First-principles data

| Compound | Symmetry | Case | Method | Remark | Result | lab value |
|---|---|---|---|---|---|---|
| (0001)-oriented β-Si3N4 surface | - | film thickness 4.4 Å | HSE06 | - | calculated band gap 2.47 eV | bulk Si3N4 (amorphous): band gap = 5.0 eV (approximate value) |
| orthorhombic Y2Sc3AlIn2N8 | Pmm2 | - | PBEsol | - | calculated band gap 0.84 eV | - |
| InBi intermetallic | - | (100) film, ≈10 Å thick, Bi → P substitution at the outermost Bi sites | PBEsol | - | work function 4.44 eV | - |
| WC-type NbN | - | - | PET-OMAD-S (machine-learned potential) | - | volume 10.7 Å³ per atom | volume = 10.44 Å³/atom (diffraction) |
| SiPBr | Ima2 | - | HSE06@PBE | - | calculated widest gap near the Fermi level 1.654 eV; calculated gap between filled and empty levels 1.654 eV | - |
| δ-GaSe | P63mc | sheet, 1L | r2SCAN+D4 | - | ionization energy 6.14 eV | GaSe (phase not stated): ionisation energy = 5.4 eV |
| Rh2O3 | R-3c | (0001) surface, 9.2 Å film | r²SCAN | - | electron affinity 4.43 eV | - |
| monoclinic Al3InPAs3 | Pm | neutral aluminum-on-indium antisite, 32-atom supercell, referenced to the pure elements | PBEsol | - | formation energy -0.66 eV | - |
| orthorhombic TaNbWC3 (tantalum niobium tungsten carbide) | Imm2 | (010) surface plane, film thickness 6.7 Å | RPBE | doubtful: it includes the strain energy of another functional's geometry | surface energy 1.13 J/m² | - |
| (110)-oriented rocksalt LaAs surface | - | film thickness 11.0 Å | PBE | - | work function 3.34 eV | - |
| trigonal ScInAlN3 (scandium indium aluminum nitride) | P3m1 | zirconium dopant on an indium site, on 1 of 4 sublattice sites | r²SCAN | doubtful: it includes the strain energy of another functional's geometry | substitution energy -3.35 eV | - |
| rutile (TiO2) | - | (001) surface plane, film thickness 5.9 Å | PW91 | - | electron affinity 4.10 eV | TiO2 (rutile, P42/mnm): electron affinity = 3.9 eV (approximate) |